Simulation summary

| compound | method | Voigt–Reuss–Hill shear modulus [GPa] | isotropic Young's modulus in the Voigt–Reuss–Hill (VRH) scheme [GPa] | structural energy difference ΔE relative to the hcp phase [meV atom⁻¹] | ν_H | longitudinal wave speed c_L in a polycrystal [km s⁻¹] | transverse sound velocity v_t of the polycrystalline aggregate [km s⁻¹] | observed |
|---|---|---|---|---|---|---|---|---|
| omega-Hf | MACE-MPA-0 (machine-learned potential) | 67.05 | 171.8 | 34.94 | 0.281 | 4.069 | 2.245 | Hf (P63/mmc): shear modulus = 55.8 GPa (single crystal, Hill average of measured single-crystal constants), Poisson's ratio = 0.281 (single crystal, Hill average of measured single-crystal constants), longitudinal speed of sound = 3671 m/s, or 3.671 km/s; Hf (hcp, P63/mmc): Young's modulus = 141 GPa, transverse speed of sound = 2000 m/s |